Calculated properties

As measured, CdGa2Se4 (I-4) has a band gap of 2.43 eV. DFT-HSE06 predicts that cadmium selenogallate (C2) has a theoretical bandgap of 2.4 eV. DFT-PBEsol predicts that Sn2Si2Ge3C (R3m) has a theoretical bandgap of 0.0 eV.